Simulation summary

[DFT (r2SCAN)] ZnAs2 [I4_122, No. 98], neutral Zn-on-As antisite defect, 24-atom supercell: calculated max. energy gap near EF = 0.531 eV, calculated highest occupied to lowest unoccupied eigenvalue gap = 0.000 eV [expt.: undoped ZnAs2 (P21/c): band gap 0.92 eV]
[CAM-B3LYP] SeO2 [Pmc2_1, No. 26]: calculated max. energy gap near EF = 7.828 eV, calculated highest occupied to lowest unoccupied eigenvalue gap = 7.828 eV
[HISS] GaAl6P6As [R3m, No. 160], neutral vacant P site (site 2 of 6), 42-atom supercell (remark: doubtful): calculated max. energy gap near EF = 0.904 eV, net spin magnetization integrated over the cell = 0.500 Bohr magnetons, maximum local spin moment = 0.055 Bohr magnetons
[DFT (PBEsol)] Ba2ZrSnO6 [I4/mmm, No. 139], H replacing O, 1 out of 18: calculated max. energy gap near EF = 2.900 eV, calculated highest occupied to lowest unoccupied eigenvalue gap = 0.000 eV [expt.: undoped BaZr0.5Sn0.5O3 (alloy, Pm-3m): band gap 4.2 eV (UV-vis diffuse reflectance at room temperature)]
[DFT (PBEsol)] GaI2 [C2]: calculated max. energy gap near EF = 2.215 eV, calculated highest occupied to lowest unoccupied eigenvalue gap = 2.215 eV
[hybrid DFT (HSE06)] Mg2Pb3S5 [C2/m, No. 12], Bi replacing Pb (site 1 of 2), 1 out of 12 (remark: doubtful): calculated max. energy gap near EF = 0.733 eV, net spin magnetization integrated over the cell = 0.000 Bohr magnetons, maximum local spin moment = 0.000 Bohr magnetons
[r2SCAN+D4] ordered CdS0.75Te0.25 [P-4m2, No. 115]: calculated max. energy gap near EF = 1.002 eV, calculated highest occupied to lowest unoccupied eigenvalue gap = 1.002 eV
[hybrid DFT (HSE06)] ordered Mg0.25Zn0.75O [Cmcm, No. 63]: calculated max. energy gap near EF = 3.205 eV, calculated highest occupied to lowest unoccupied eigenvalue gap = 3.205 eV [expt.: Mg0.25Zn0.75O (alloy, wurtzite, P63mc): band gap 3.8 eV (film, 300 K, optical absorption)]
[hybrid DFT (HSE06)] Cd3Zn3Se5Te [P3m1]: calculated max. energy gap near EF = 1.386 eV, calculated highest occupied to lowest unoccupied eigenvalue gap = 1.386 eV
[HSE06+D3(BJ)] α-CuP2O4H4, Si replacing P, doped with 12.5% silicon: calculated max. energy gap near EF = 2.171 eV, calculated highest occupied to lowest unoccupied eigenvalue gap = 1.682 eV, net spin magnetization integrated over the cell = 3 Bohr magnetons, maximum local spin moment = 0.803 Bohr magnetons
[PBE0@PBE] AlBN2 [P3m1]: calculated max. energy gap near EF = 6.268 eV, calculated highest occupied to lowest unoccupied eigenvalue gap = 6.268 eV
[CAM-B3LYP+SOC] InGa5AlSb7 [Cm, No. 8], close dopant pair: calculated max. energy gap near EF = 2.732 eV, calculated highest occupied to lowest unoccupied eigenvalue gap = 2.732 eV
[HISS] Ni2Mn3O8 [C2/m, No. 12], Cu replacing Ni, 1 out of 8: calculated max. energy gap near EF = 3.809 eV, calculated highest occupied to lowest unoccupied eigenvalue gap = 3.809 eV, net spin magnetization integrated over the cell = 21 Bohr magnetons, maximum local spin moment = 2.730 Bohr magnetons
[DFT (r2SCAN)] Ba3NiO4 [R-3c, No. 167], Ta replacing Ni, 1 out of 4 (remark: doubtful: the run may have ended in a false, metastable or unconverged electronic or spin state): calculated max. energy gap near EF = 1.092 eV, calculated highest occupied to lowest unoccupied eigenvalue gap = 0.000 eV
[GW (G₀W₀@r2SCAN)] InAl4P3Sb2 [R3m, No. 160], Ga replacing In, 1 out of 4: calculated max. energy gap near EF = 1.125 eV, calculated highest occupied to lowest unoccupied eigenvalue gap = 1.125 eV
[DD-RSH-CAM] Hf2Zr2S5Se3 [Pm, No. 6]: calculated max. energy gap near EF = 1.115 eV, calculated highest occupied to lowest unoccupied eigenvalue gap = 1.115 eV
[LDA (VWN)] CdI2-type SiS2, In replacing Si, 1 out of 9: calculated max. energy gap near EF = 0.967 eV, calculated highest occupied to lowest unoccupied eigenvalue gap = 0.000 eV
[hybrid DFT (HSE06)] Cd2ZnSSe2 [Pm, No. 6], neutral vacant Zn site (next to 2 S and 2 Se), 48-atom supercell: calculated max. energy gap near EF = 1.782 eV, calculated highest occupied to lowest unoccupied eigenvalue gap = 0.000 eV
[DFT (PBEsol)] K3MoO3F3 [R3, No. 146], S replacing O, 1 out of 12: calculated max. energy gap near EF = 2.711 eV, calculated highest occupied to lowest unoccupied eigenvalue gap = 2.711 eV
[DD-RSH-CAM] Ba2TiOF6 [Cc], Br substituting for F (site 2 of 6), 1 in 24: calculated max. energy gap near EF = 7.206 eV, calculated highest occupied to lowest unoccupied eigenvalue gap = 7.206 eV
[DSH] MgZn6O7 [R3, No. 146], neutral vacant O site (site 2 of 3), 28-atom supercell: calculated max. energy gap near EF = 3.967 eV, calculated highest occupied to lowest unoccupied eigenvalue gap = 3.967 eV
[HSE06+D3(BJ)] HfZrSSe3 [P2/m, No. 10], neutral Hf self-interstitial, 24-atom supercell: calculated max. energy gap near EF = 0.204 eV, calculated highest occupied to lowest unoccupied eigenvalue gap = 0.000 eV
[DFT (r2SCAN)] KHg2AlS4 [I222], neutral K interstitial, 32-atom cell: calculated max. energy gap near EF = 1.375 eV, calculated highest occupied to lowest unoccupied eigenvalue gap = 0.000 eV
[N12-SX] Cu3Mo2O9 [P-1, No. 2]: calculated max. energy gap near EF = 3.091 eV, calculated highest occupied to lowest unoccupied eigenvalue gap = 3.091 eV, maximum local spin moment = 0.742 Bohr magnetons [expt.: Cu3Mo2O9 (monoclinic P2_1/m, P21/m): ordered moment 0.69 μB (for Cu, 1.6 K, neutron powder diffraction)]